| Formula | Symmetry | System | Theory | Remark | Result | lab value |
|---|---|---|---|---|---|---|
| rock-salt ZnO | Fm-3m, no. 225 | (110) face, 10.7 Å thin film | PBEsol+U | doubtful: so small a gap may close between the k-points | calculated band-gap energy 0.04 eV | bulk ZnO (wurtzite, P63mc): band gap = 3.38 eV |
| BiSbTe3 | - | sheet | PBEsol | - | ionization potential 5.27 eV | - |
| K2Pb3C3O9F2 | P6_3/mmc, no. 194 | sheet, 2L | PBE+D3(BJ) | - | cleavage energy 0.52 J/m^2 | - |
| RuGe | Pm-3m | neutral Ru-on-Ge antisite, 32-atom cell | HSE06 | - | calculated E_LUMO − E_HOMO 0.000 eV | - |
| Ag2GaSn | P-6m2, no. 187 | (11-20) face, 4.8 Å thin film | PBE | - | near-Fermi-level density of states (DOS, window half-width ≈ 0.2 eV) 0.442 states/eV per atom | - |
| PtPdSi2 | P21/m | (010) surface, 5.3 Å film | PBEsol | - | WF 4.84 eV | - |
| Ba | Fm-3m, no. 225 | - | PBEsol | - | calculated band-gap energy 0.00 eV | Ba (bcc, Im-3m): band gap = 0 eV (a metal, no gap) |
| YScAl4N6 | Cm, no. 8 | - | PBE | - | volume per atom 10.2 Å³ per atom | - |
| HfTiSi4 | P2/c, no. 13 | - | PBE | doubtful: it includes the strain energy of another functional's geometry | formation energy from the elements -0.51 eV/atom | - |
| CsTlAgTiF6 | F-43m, no. 216 | - | SevenNet-l3i5 (machine-learned potential) | - | formation energy from the elements -2.54 eV/atom | - |
| Mn3Ge | Pm-3m, no. 221 | - | PBE | - | magnetic moment per atom 1.27 Bohr magnetons per atom | Mn3Ge (D0_22, I4/mmm): saturation moment per atom = 0.23 μB (298 K, composition Mn3.4Ge) |
| TiW | Cmmm, no. 65 | (010) face, 13.7 Å thin film | PBE+rVV10L | - | WF 4.69 eV | - |